Computed values

With PBEsol, we obtain for monoclinic SnGeSTe [Pm] (+0.5% biaxial strain in the (100) plane) an energy relative to the unstrained cell of 0.294 meV/atom and a mean in-plane stress, positive in tension of 0.347 GPa.
Calculations on tetragonal SnPbIn<sub>2</sub>Rb<sub>2</sub> [P4mm] (+5.4% shear strain between [001] and [110]) with r2SCAN+rVV10 (remark: doubtful) yield a density of states within about 0.2 eV of the Fermi level of 0.173 states/eV per atom.
Calculations on tetragonal BaLi<sub>2</sub>P<sub>2</sub> [I4/mmm] with PBEsol yield a shear modulus (Hill average) of 42.71 GPa, a Young's modulus (Hill average) of 98.63 GPa, an elastic constant C11 of 114.2 GPa, an elastic constant C12 of 30.21 GPa, an elastic constant C13 of 21.22 GPa and an elastic constant C33 of 69.25 GPa.
Calculations on rhombohedral H<sub>6</sub>O<sub>2</sub>ICl [R3m] (-3% biaxial strain in the (0001) plane, other dimensions held) with HSE06+D3 yield a lowest optical phonon at the zone centre (negative if imaginary) of 69.05 cm⁻¹.
Calculations on trigonal Pd<sub>2</sub>ZrLuSb<sub>2</sub> [P-3m1] with MACE-MPA-0 (machine-learned potential) yield a bulk modulus of 79 GPa.
With TM, we obtain for orthorhombic Au<sub>2</sub>BaP<sub>4</sub> [Fddd] (remark: doubtful: it includes the strain energy of another functional's geometry) a formation energy of -0.4 eV/atom.
Calculations on trigonal PtSn<sub>2</sub>S<sub>4</sub>Se<sub>2</sub> [P3m1] with PET-OMat-S+D3(BJ) (machine-learned potential) yield an elastic constant C44 of 15.19 GPa and a Poisson's ratio (Hill average) of 0.261.
With r2SCAN+D3(BJ), we obtain for tetragonal AlZr [P4/mmm] a formation energy of -0.5 eV/atom. Measurements on AlZr (Cmcm) find a formation enthalpy of -106 kJ/mol (Knudsen effusion).